Task: estimate the r2SCAN+rVV10 result for Nb2RuSi2 (P4/mbm, tetragonal).
Answer: cell volume per atom 15 Å³ per atom

Task: estimate the r2SCAN+D3(BJ)-ATM result for a N-on-O substitution (next to 1 Mo, 1 Ti and 1 V) in V2TiMoO8 (Immm, orthorhombic) (1/24 substitution).
Answer: density of states within about 0.4 eV of the Fermi energy 0.320 states/eV per atom, near-E_F spin polarization 97.13 %, net spin magnetisation per cell 11 μB and largest atomic spin magnetic moment 1.345 μB

Q: What does optPBE-vdW give for the (100) surface of Ga3Al2P3Sb2 (Imm2) (8.1 Å film) (remark: doubtful: it includes the strain energy of another functional's geometry)?
A: The γ_surf is 0.7 J/m².

Task: estimate the HSEsol result for the (100) surface of MnAu2Ag (I-4m2) (8.0 Å film) (remark: doubtful).
Answer: density of states within about 0.2 eV of the Fermi energy 0.340 states/eV per atom and near-E_F spin polarization -32.71 %

Task: estimate the HSE06 result for a (001)-oriented BiTeS surface (C2/m, monoclinic) (11.3 Å thin film).
Answer: EA 3.7 eV

Q: What does PBEsol give for Al4Ni3Ag (P-4m2, tetragonal)?
A: The cell volume per atom is 13 Å³ per atom.

Task: estimate the PET-OMAD-S (machine-learned potential) result for Cu8SiGe (P4/m).
Answer: Voigt–Reuss–Hill shear modulus 40.63 GPa, polycrystalline Young's modulus (Hill) 111.0 GPa, max. Γ phonon freq. (computed cell) 270.6 1/cm, mixing enthalpy with respect to C2/m Cu4Ge and C2/m Cu4Si 0.602 meV/atom, ν (Hill average) 0.365 and polycrystalline longitudinal sound velocity 4.718 km s⁻¹

Task: estimate the PBEsol result for a (010)-oriented Pb4SSe3 surface (C2/m, monoclinic) (6.4 Å thin film).
Answer: γ_surf 0.6 J/m²

In experiments on Hf3Te2 (I4/mmm), a = 3.684, c = 17.901 Å (cell quoted from ICSD entry 75936).
Q: What does r2SCAN+rVV10 give for Hf3Te2 (I4/mmm, tetragonal)?
A: The a is 3.682 Å and the cell length c is 18.29 Å.

Q: What does HSE06 give for a (10-10)-oriented Mg3La3PdIn2 surface (P-62m, hexagonal) (13.2 Å thin film)?
A: The work function Φ is 3.0 eV.

Q: What does HSE06 give for a (110)-oriented TiAgAl2 surface (P4mm, tetragonal) (8.4 Å thin film)?
A: The calculated electronic band gap is 0.0 eV.

Task: estimate the HISS result for an Al-on-Zn substitution in Mg3Cu2Zn2P4 (P-3m1, trigonal) (1/8 substitution).
Answer: density of states within about 0.4 eV of the Fermi energy 0.110 states/eV per atom

Task: estimate the HSE06 result for neutral Ni on the Pd site in RhPdNiAl (F-43m, cubic) (32-site supercell, all Δμ = 0 relative to the elemental phases) (remark: doubtful: it includes the strain energy of another functional's geometry).
Answer: defect formation energy -2.7 eV

Q: What does r2SCAN+D3(BJ) give for a (110)-oriented Zr2NbIn surface (P4/mmm, tetragonal) (5.0 Å thin film)?
A: The γ_surf is 1.9 J/m².

Measurements on LaMnO3 (Pnma) find an ordered moment of 3.7 μB (orthorhombic, for Mn, 4.2 K).
Task: estimate the r2SCAN+rVV10 result for LaMnO3 (Pnma, orthorhombic).
Answer: largest atomic spin magnetic moment 3.546 μB

Task: estimate the GAM result for Nb4Ru5Co (C2/m, monoclinic) (remark: doubtful: it includes the strain energy of another functional's geometry).
Answer: formation energy per atom -0.1 eV/atom

Q: What does r2SCAN give for CrMo2Au12 (I4/m, tetragonal)?
A: The density ρ is 16.75 g cm⁻³, the average nearest-neighbor distance is 2.860 Å, the a is 6.513 Å, the cell length c is 12.18 Å, the average distance from Cr to its 12 nearest neighbors is 2.891 Å and the average distance from Mo to its 12 nearest neighbors is 2.889 Å.

Q: What does r2SCAN give for a (10-10) film of Mg3Y3Ir2Au (about 13 Å thick (on the ordered crystal's own axes), with La for the outermost Y)?
A: The density of states within about 0.2 eV of the Fermi energy is 0.597 states/eV per atom.

Q: What does r2SCAN give for a neutral vacant K site in KCuC2 (P42/mmc, tetragonal) (calculated in a cell of 32 atoms)?
A: The average nearest-neighbor outward relaxation at the defect site is 0.143 Å and the displacement d_max of the most displaced host atom is 0.355 Å.

Task: estimate the r2SCAN result for a (11-20)-oriented Pd2NiAu surface (R-3m, rhombohedral) (5.5 Å thin film).
Answer: net spin moment 0.4 Bohr magnetons per atom

Task: estimate the LDA result for a Se-on-As substitution (next to 4 Al) in Ga3Al2As3Sb2 (C2, monoclinic) (1/9 substitution) (remark: doubtful: it includes the strain energy of another functional's geometry).
Answer: substitution energy 0.2 eV

Task: estimate the r2SCAN result for a neutral vacant Cu site in LiLa2CuO2S2 (P-4m2, tetragonal) (calculated in a cell of 32 atoms) (remark: doubtful: the moment doesn't fit the electron count, so bands are partly filled on this k-mesh).
Answer: net spin magnetisation per cell 0.674 μB and largest atomic spin magnetic moment 0.101 μB

Q: What does HSE06 give for a neutral native Ca interstitial in Ca3Sn (P63/m, hexagonal) (calculated in a cell of 24 atoms)?
A: The density of states within about 0.4 eV of the Fermi energy is 0.445 states/eV per atom.

Task: estimate the r2SCAN result for a sheet of LaTlI.
Answer: a 4.739 Å and thickness between the outermost atoms 8.302 Å